{"compound": "Pt2SnSi", "space_group": "Pmn21", "system": "+2% biaxial strain in the (001) plane", "method": "r2SCAN+rVV10", "density of states within about 0.2 eV of the Fermi level [states/eV per atom]": 0.283}
{"compound": "ordered Si0.5Ge0.5", "space_group": "Cm", "system": "+0.8% biaxial strain in the (010) plane", "method": "MACE-MPA-0 (machine-learned potential)", "remark": "without LO-TO splitting", "top optical phonon [cm⁻¹]": 394, "measured": "Si0.5Ge0.5 (diamond-type random alloy, Fd-3m): highest zone-centre phonon 490 cm⁻¹ (film, 300 K, Raman scattering)"}
{"compound": "SrCr3Fe4O12", "space_group": "Im-3", "method": "PBE+U", "volume [Å³ per atom]": 11}
{"compound": "CuAl3", "space_group": "Pm-3m", "method": "PET-OMAD-S (machine-learned potential)", "shear modulus (Hill average) [GPa]": 33.77, "Young's modulus (Hill average) [GPa]": 89.42, "energy relative to the C2/m structure [meV/atom]": 6.99, "Poisson's ratio (Hill average)": 0.324, "longitudinal speed of sound in a polycrystal [km/s]": 5.638, "transverse speed of sound in a polycrystal [km/s]": 2.878}
{"compound": "ordered In0.75Ga0.25N", "space_group": "P3m1", "method": "GFN1-xTB (tight binding)", "shear modulus (Hill average) [GPa]": 32.17, "Young's modulus (Hill average) [GPa]": 85.29, "elastic constant C11 [GPa]": 124.6, "elastic constant C12 [GPa]": 58.16, "elastic constant C13 [GPa]": 54.88, "elastic constant C33 [GPa]": 150.3}
{"compound": "LiCd2", "space_group": "P6/mmm", "method": "PET-OMat-S (machine-learned potential)", "volume [Å³ per atom]": 21}
{"compound": "Ta2VN3", "space_group": "P-6", "system": "-0.75% biaxial strain in the (0001) plane", "method": "LDA", "strain normal to the (0001) plane [%]": 0.351}
{"compound": "CoCuGe2", "space_group": "Pnnm", "method": "PET-OMat-S (machine-learned potential)", "shear modulus (Hill average) [GPa]": 39.60, "Young's modulus (Hill average) [GPa]": 107.5}
{"compound": "ordered Hf0.5Zr0.5C", "space_group": "R-3m", "method": "PBEsol", "density of states within about 0.2 eV of the Fermi level [states/eV per atom]": 0.148, "Drude plasma energy (mean over directions) [eV]": 3.315, "Drude plasma energy (in the basal plane) [eV]": 3.321, "Drude plasma energy (along c) [eV]": 3.304, "resistivity times mean free path, ρλ (mean over directions) [10⁻¹⁶ Ω m²]": 30.49, "resistivity times mean free path, ρλ (in the basal plane) [10⁻¹⁶ Ω m²]": 30.44}
{"compound": "HfTi5N6", "space_group": "C2/m", "system": "+1.6% uniaxial strain along [100]", "method": "AM05", "computed band gap [eV]": 0.0}
{"compound": "CuAu-ordered GaAs0.5Sb0.5", "method": "PBE+D3", "energy of formation [eV per atom]": -0.2}
{"compound": "CoNiAl2", "space_group": "P4/mmm", "method": "PBE", "lowest optical phonon at the zone centre (negative if imaginary) [cm⁻¹]": 185.7}
{"compound": "Fe2Ni", "space_group": "P-3m1", "method": "LDA (VWN)", "computed band gap [eV]": 0.0}
{"compound": "Cd3SSe2", "space_group": "Cm", "system": "-1% uniaxial strain along [001]", "method": "Stillinger-Weber (force field)", "energy relative to the unstrained cell [meV/atom]": 0.804, "uniaxial stress, positive in tension [GPa]": -0.962}
{"compound": "AlSc4InN6", "space_group": "C2/m", "method": "PET-OMAD-S (machine-learned potential)", "remark": "without LO-TO splitting", "top optical phonon [cm⁻¹]": 634}
{"compound": "PrFe4Co2P6", "space_group": "Cmcm", "method": "PBE", "lattice constant a [Å]": 7.173, "lattice constant b [Å]": 18.49, "lattice constant c [Å]": 5.010}
{"compound": "CeLaFe4", "space_group": "F-43m", "method": "PET-OMat-S (machine-learned potential)", "shear modulus (Hill average) [GPa]": 17.60, "Young's modulus (Hill average) [GPa]": 48.90, "elastic constant C11 [GPa]": 91.58, "elastic constant C12 [GPa]": 64.41, "elastic constant C44 [GPa]": 20.93, "Poisson's ratio (Hill average)": 0.389}
{"compound": "rock-salt BaSe", "space_group": "Fm-3m", "method": "LDA", "bulk modulus [GPa]": 45, "measured": "bulk modulus 41.5 GPa"}
{"compound": "rutile SnO2", "space_group": "P42/mnm", "system": "+3% biaxial strain in the (001) plane, other dimensions held", "method": "RPBE", "lowest optical phonon at the zone centre (negative if imaginary) [cm⁻¹]": 131.2}
{"compound": "GeS", "system": "sheet", "method": "PBE+D3", "ionization potential [eV]": 5.1}
{"compound": "AlNi", "space_group": "R-3m", "system": "on the lattice of AlCu", "method": "PBEsol", "density of states within about 0.2 eV of the Fermi level [states/eV per atom]": 0.469, "mean Fermi velocity [10⁵ m/s]": 5.630, "largest spin moment on one atom [μB]": 0.000}
{"compound": "Pb3CdSeTe3", "space_group": "Pmmm", "system": "-2.4% uniaxial strain along [010]", "method": "LDA", "remark": "doubtful", "energy relative to the unstrained cell [meV/atom]": 7.428}
{"compound": "Hf2Co12P7", "space_group": "P-6", "method": "SevenNet-0 (machine-learned potential)", "energy of formation [eV per atom]": -0.8}
{"compound": "ordered Zr0.5Ti0.5SnS4", "space_group": "C2/m", "system": "-3.6% biaxial strain in the (001) plane, other dimensions held", "method": "BLYP", "remark": "doubtful: the gap is so narrow that the bands may be crossed or inverted", "computed smallest direct gap [eV]": 0.102}
{"compound": "wurtzite BP", "method": "PBE0@PBE", "computed band gap [eV]": 2.3, "measured": "BP (F-43m): band gap 2.1 eV (indirect)"}
{"compound": "MnCoNi", "space_group": "P3m1", "system": "-1.5% biaxial strain in the (0001) plane", "method": "PBEsol", "density of states within about 0.2 eV of the Fermi level [states/eV per atom]": 1.636, "mean Fermi velocity [10⁵ m/s]": 2.562, "spin polarisation near the Fermi level [%]": 1.84, "largest spin moment on one atom [μB]": 0.354, "energy relative to the unstrained cell [meV/atom]": 8.477, "mean in-plane stress, positive in tension [GPa]": -9.049}
{"compound": "wurtzite CdTe", "space_group": "P63mc", "system": "+2.25% shear strain between [0001] and [1-100]", "method": "PBE", "energy relative to the unstrained cell [meV/atom]": 0.641, "shear stress [GPa]": 0.255}
{"compound": "ZrCr3N4", "space_group": "Cmmm", "method": "PBEsol", "remark": "not the ground state", "largest spin moment on one atom [μB]": 2.693}
{"compound": "Sr3IrMnO7", "space_group": "I4mm", "method": "PBE+U", "lattice constant a [Å]": 3.926, "lattice constant c [Å]": 20.65}
{"compound": "ordered InP0.6As0.4", "space_group": "Cm", "system": "-0.5% uniaxial strain along [001]", "method": "PBE", "volume [Å³ per atom]": 28}
{"compound": "HfWTi2Si4", "space_group": "Pm", "system": "-1.5% biaxial strain in the (001) plane", "method": "PBEsol", "computed band gap [eV]": 0.0}
{"compound": "ordered Ta0.5Nb0.5MoP2", "space_group": "Amm2", "system": "+3% biaxial strain in the (001) plane", "method": "PBEsol", "density of states within about 0.2 eV of the Fermi level [states/eV per atom]": 0.501}